Calculated properties

Within DFT-HSE06, ordered Cs0.5Rb0.5HCl2 (space group #97) (at p = 1 GPa) is found to have a V/N of 27.3 Å³ per atom.

VAg5 (space group #10) (at p = 6 GPa) was studied in DFT-PBEsol, where its net spin moment equals 0.00 μB/atom.

B1 cadmium(II) telluride was studied in vdW-DF3-opt2, where its V/N equals 27.7 Å³ per atom. Measurements on CdTe (F-43m) find a volume of 34.01 Å³/atom (diffraction).

NbSn2S6 (space group #12) was studied in HSE06+D3(BJ) (remark: doubtful: it includes the strain energy of another functional's geometry), where its E_form equals -0.72 eV/atom.

neon (Ne) (space group #229) (under biaxial strain of +2% in the (001) plane) was studied in GLLB-SC, where its average electron effective mass equals 0.82 mₑ. As measured, unstrained Ne (solid, Fm-3m) has an electron mass of 0.5 m_e (from Wannier series of methyl iodide impurity, impurity absorption spectra).

Within PET-OMat-S+D3(BJ) (machine-learned potential), C8H18N2O4 (space group #12) (at p = 2 GPa) is found to have a lowest Γ-point phonon frequency excluding acoustic modes (imaginary reported as negative) of -178.5 cm-1.

Pb2RuTaO6 (space group #123) (at p = 5 GPa) was studied in DFT-HSE06, where its computed VBM–CBM gap equals 0.00 eV.

Within DFT-r2SCAN, ordered Ge0.4Si0.6 (space group #74) is found to have an a-axis length of 3.906 Å, a lattice constant b of 3.908 Å, a unit-cell parameter c of 27.60 Å, a ρ_calc of 3.618 g/cc and an average nearest-neighbor distance of 2.378 Å.

Within DFT-HSE06, CsNaOsO4 (space group #82) is found to have a V/N of 24.0 Å³ per atom.

InGa2B3As6 (space group #156) was studied in DFT-PBEsol, where its Hill shear modulus equals 43.80 GPa, its aggregate Young's modulus Y (VRH) equals 112.4 GPa, its elastic constant C11 equals 137.6 GPa, its elastic constant C12 equals 56.16 GPa, its elastic constant C13 equals 45.55 GPa and its elastic constant C33 equals 220.6 GPa.

Within DFT-HSE06, MgPb2SnTe3S (space group #6) is found to have a computed minimum vertical band gap of 0.915 eV and a reciprocal of the direction-averaged inverse hole effective mass of 0.168 mₑ.

InAl4BAs6 (space group #8) was studied in rMS-RPBEl, where its E_form equals -0.27 eV/atom.

Within DFT (LDA), scandium sesquiselenide (Sc2Se3) (space group #70) is found to have a reciprocal of the direction-averaged inverse hole effective mass of 0.311 mₑ.

Within LDA (VWN), tricopper germanide (Cu3Ge) (space group #139) is found to have an average DOS within approximately ±0.2 eV of the Fermi level of 0.270 states/eV per atom and a mean carrier speed at the Fermi energy of 8.303 10⁵ m/s.

Within DFT-PBEsol, Li10Zn4O9 (space group #137) is found to have an average electron effective mass of 0.50 mₑ.

NaCu2LaAs2 (space group #164) (fixed NaCu2LaP2 cell) was studied in DFT-HSE06, where its average DOS within approximately ±0.2 eV of the Fermi level equals 0.086 states/eV per atom.